DFT results

formula  space group  system  functional  remark  result  measured
SnGe3SSe3  Pm  at 1 GPa  LDA  -  hole mass (harmonic mean over directions) 0.292 m_e  -
MoSiC2  No. 186  +2% (0001) biaxial strain  r2SCAN+D3(BJ)  doubtful: the average over energy may be far from the value at the Fermi level itself, and can even change the other way  density of states within about 0.2 eV of the Fermi level 0.300 states/eV per atom  -
Ta3LaO9  No. 12  +0.8% strain applied along the [001] axis  PBEsol  -  longest distance from La to its first shell of neighbours 2.804 Å; mean transverse strain -0.296 %  -
Hf3TiS8  I-42m  at 9 GPa  PBEsol  -  volume 18.1 Å³ per atom  -
ScIn2GaN4  C2/m  -  LDA  doubtful: it includes the strain energy of another functional's geometry  energy of formation -0.64 eV per atom  -
zinc-blende HfC  F-43m  -  LDA  -  volume 15.3 Å³ per atom  -
Cu2ScAlO4  C2/m  -  PBE  -  mean electron mass 0.63 electron masses  -
SnGe2SiO8  C2/m  -1% uniaxial strain along [001]  PBEsol  -  longest distance from O to its first shell of neighbours 2.037 Å; mean transverse strain 0.344 %  -
Si2CGe  No. 156  +1% (0001) biaxial strain  PBEsol  -  strain normal to the (0001) plane -0.601 %  -
calcite-type AlBO3  -  -  PBE  -  hole mass (harmonic mean over directions) 1.293 m_e  -
NaCdO2  No. 123  -  MACE-MPA-0 (machine-learned potential)  -  volume 13.0 Å³ per atom  -
NbCuO3  No. 161  -  PBEsol  -  calculated band gap 0.53 eV  NbCuO3 (C2/m): band gap 1.89 eV (powder, diffuse reflectance)
MoZrTe8  No. 89  -  PBEsol  -  energy of formation -0.36 eV per atom  -
Ge3Si  P3m1  -  PBE  -  lattice constant a 4.001 Å; lattice constant c 19.80 Å; density 4.465 g/cm³; mean distance to the nearest neighbour 2.449 Å  -
La3AlC  Pm-3m  -1.5% biaxial strain in the (001) plane  PBE  -  density 5.491 g/cm³; mean distance to the nearest neighbour 2.787 Å; shortest distance from C to its first shell of neighbours 2.562 Å; longest distance from C to its first shell of neighbours 2.624 Å; strain normal to the (001) plane 0.872 %  -
Sn  No. 194  -  PBEsol  -  shear modulus (Hill average) 22.24 GPa; Young's modulus (Hill average) 56.78 GPa; elastic constant C11 74.29 GPa; elastic constant C12 29.76 GPa; elastic constant C13 22.44 GPa; elastic constant C33 82.68 GPa  Sn (I41/amd): shear modulus 20 GPa; Sn (tetragonal, I41/amd): Young's modulus 54.3 GPa (polycrystal)